Simulation summary

| formula | space group | case | expt. | functional | result |
|---|---|---|---|---|---|
| Be3CuMgLi | R3m, no. 160 | - | - | DFT-r2SCAN | calculated energy gap 0.00 eV |
| GaIBr4Cl4 | P1 | - | - | rev-vdW-DF2 | magnetization M 0.00 μ_B/atom |
| ThIr3 | Pm-3m | - | - | DFT-r2SCAN | crystallographic density D_x 19.03 g/cm3; cohesion energy 7.43 eV/atom; N(E_F) 0.582 per eV per atom |
| Hf3Na4Se14 | C2/c, no. 15 | - | - | r2SCAN+rVV10 | magnetization M 0.00 μ_B/atom |
| tripotassium vanadate (K3VO4) | P2_13, no. 198 | - | K3VO4 (I-42m): volume = 17.82 Å³/atom (diffraction) | DFT-r2SCAN | average volume per atom 17.6 Å³ per atom |
| CuAgI2 | F-43m, no. 216 | - | - | r2SCAN+D4 | electron DOS mass 0.19 mₑ; minimum energy separation to the next conduction band for states near the CBM 1.05 eV; lightest principal electron mass 0.20 mₑ; electron effective mass in the heaviest direction 0.20 mₑ; vertical energy gap from the conduction band edge to the next band up 1.12 eV; density of states effective mass of holes m_dh 2.69 mₑ |
| strontianite (SrCO3) | Pnma | - | formation enthalpy = -290.4 kcal/mol, or -2.519 eV/atom | DFT-r2SCAN | enthalpy of formation -2.46 eV/atom |
| WAlO4 | C2/m, no. 12 | - | - | DFT-r2SCAN | enthalpy of formation -2.58 eV/atom |
| ZnNiLa | P-62m, no. 189 | - | - | DFT-r2SCAN | Drude plasma frequency calculated with r2SCAN 3.62 eV; ρ(300 K) for 8 nm × 8 nm wire from r2SCAN 58.1 μΩ·cm; phonon contribution to the resistivity at 77 K (Ziman formula, r2SCAN meta-GGA) 15.34 μΩ·cm; temperature coefficient of the phonon-limited resistivity at 300 K in r2SCAN 0.343 % per K; Drude momentum relaxation time at T = 300 K calculated with r²SCAN 5.1 fs; resistivity anisotropy ρ_max/ρ_min 1.78 |
| strontium dialuminate (SrAl4O7) | C2/c, no. 15 | - | SrAl4O7 (C2/c): optical gap = 5.11 eV (powder, doped with 15% Dy3+, combustion synthesis, UV absorption) | GW (G₀W₀@r2SCAN) | calculated energy gap 6.96 eV |
| InLiI | Cmcm, no. 63 | wavelength: 610, thickness: 10 | - | r2SCAN+rVV10, for the best-conducting or the mean polarisation | lowest plasmon energy for the electric field along the most conductive direction or averaged over directions 3.67 eV |
| Ba4BN3H2 | R-3m | - | - | DFT-HSE06 | magnetization M 0.00 μ_B/atom |
| Bi2Ba2O5 | P2_1/c, no. 14 | - | - | DFT-r2SCAN | magnetization M 0.00 μ_B/atom |
| Cs3CdI4Cl | I4/mcm | - | - | r2SCAN+rVV10 | enthalpy of formation -1.54 eV/atom |
| silver nitrite (AgNO2) | Imm2, no. 44 | - | formation enthalpy = -44.4 kJ/mol (298.15 K) | r2SCAN+rVV10 | enthalpy of formation -0.18 eV/atom |
| LaO4I | Pca2_1, no. 29 | - | - | r2SCAN+D4 | crystallographic density D_x 5.88 g/cm3; formation energy ΔE_cp relative to the most competing phases -4 meV per atom |
| SnICl | Pnma | - | - | rev-vdW-DF2 | average volume per atom 31.3 Å³ per atom |
| SbBO4 | I41/amd | - | - | DFT-r2SCAN | magnetization M 0.00 μ_B/atom |
| MnK2Te2 | Ibam, no. 72 | - | - | DFT-HSE06 | calculated direct band gap 3.42 eV |
| BeRuTh | P-62m, no. 189 | - | - | the learned potential PET-MAD, at its own relaxed structure and not DFT's | mean atomic volume of the MLFF-optimized structure 18.12 Å³ per atom; MLIP formation energy (MLIP-relaxed structures) -0.298 eV/atom; formation energy with respect to competing phases, with relaxations and energies from the same ML interatomic potential 153 meV per atom |
| Hf2BiRbO6 | R3, no. 146 | - | - | DFT-r2SCAN | magnetization M 0.00 μ_B/atom |
| silver titanate (Ag2TiO3) | C2/m, no. 12 | - | - | DFT-r2SCAN | enthalpy of formation -1.73 eV/atom |
| SnHgKF6 | P1, no. 1 | - | - | DFT-r2SCAN | low-frequency dielectric constant 6.3 |
| SrMgIn6 | Fm-3m | - | - | DFT-r2SCAN | magnetization M 0.00 μ_B/atom |